AuSc2S (Cmcm) by r²SCAN → cell volume per atom 19.3 A^3/atom
Na2InAlSe4 (I-4) by HSE06 → cell volume per atom 28.5 A^3/atom
cubic perovskite NiAgF3 by PBEsol+U → cell volume per atom 12.3 A^3/atom
Zn2SnSeTe2 (P3m1) by PBEsol → cell volume per atom 29.9 A^3/atom
InRuF6 (R-3m) by r²SCAN (remark: not the ground state) → cell volume per atom 15.2 A^3/atom
TaSc2C2 (C2/c), -3% biaxial strain in the (001) plane by PBEsol → cell volume per atom 13.5 A^3/atom
Ru2CuAl6 (C2/c) by PBEsol → cell volume per atom 16.3 A^3/atom
B10N8AsP (C222) by PBEsol → cell volume per atom 7.0 A^3/atom
PtZrSi (P63mc) by PBEsol → cell volume per atom 16.8 A^3/atom [measured: PtZrSi (Pnma): volume 16.17 Å³/atom (295 K, diffraction)]
CSe2 (carbon diselenide) (Pa-3), at 1 GPa by HSE06+D3 → cell volume per atom 29.0 A^3/atom
Al2PtCo3 (Cm) by HSE06 (remark: doubtful) → cell volume per atom 13.3 A^3/atom
HfFe2B2 (I4/mmm), +1.5% biaxial strain in the (001) plane by mBEEF → cell volume per atom 10.4 A^3/atom
CaAgAsS4 (I-4) by PBEsol → cell volume per atom 26.6 A^3/atom
GeMgSe2 (Cmc21) by PET-OMat-S (machine-learned potential) → cell volume per atom 26.4 A^3/atom
PbWO4 (P213) by PET-OMat-S (machine-learned potential) → cell volume per atom 18.6 A^3/atom [measured: PbWO4 (I41/a): volume 14.91 Å³/atom (diffraction)]
CuAu4Ba2Ge3 (P-4m2) by PET-MAD-S 1.6 (machine-learned potential) → cell volume per atom 22.2 A^3/atom
CrLaC2 (Amm2), at 2 GPa by PET-OMat-S (machine-learned potential) → cell volume per atom 14.3 A^3/atom
In2CuAu (P3m1) by PBEsol → cell volume per atom 19.4 A^3/atom
C12H4I4Se2S4 (P-1) by r²SCAN+D3(BJ)-ATM → cell volume per atom 17.9 A^3/atom
Al2TiLa3O9 (P-3m1), at 12 GPa by r²SCAN → cell volume per atom 10.7 A^3/atom
In3GaAs3P (P4/mmm), -2.4% biaxial strain in the (001) plane by PBEsol → cell volume per atom 20.4 A^3/atom
Ni3AgSb2Bi (Cm) by PBEsol → cell volume per atom 17.7 A^3/atom
SnAuLaS3 (Cmcm) by r²SCAN → cell volume per atom 26.3 A^3/atom
NpBr3 (P63/m), +1.6% biaxial strain in the (0001) plane by r²SCAN → cell volume per atom 30.9 A^3/atom [measured: unstrained NpBr3 (P63/m): volume 29.73 Å³/atom (diffraction)]
LiBSe2 (I-42d) by HSE06 → cell volume per atom 17.6 A^3/atom
Ni3Au7 (C2/m) by PBEsol → cell volume per atom 15.0 A^3/atom
Ti5Sc3P8 (R-3m) by SOGGA → cell volume per atom 15.9 A^3/atom
Pt5Rh (P4/mmm), +4.5% biaxial strain in the (001) plane by PBEsol → cell volume per atom 15.2 A^3/atom
ordered Sc3Cu2Al0.5In0.5 (Cmmm) by PET-OMat-S (machine-learned potential) → cell volume per atom 18.5 A^3/atom
Ga5Y4Ge (C2/m) by r²SCAN → cell volume per atom 21.7 A^3/atom
TiSe (titanium(II) selenide) (Pnma), -2.4% biaxial strain in the (001) plane by GAM → cell volume per atom 17.3 A^3/atom [measured: unstrained TiSe (Pnma): volume 17.56 Å³/atom (diffraction)]
Sr4O3 (R-3m), at 4 GPa by PBEsol → cell volume per atom 19.5 A^3/atom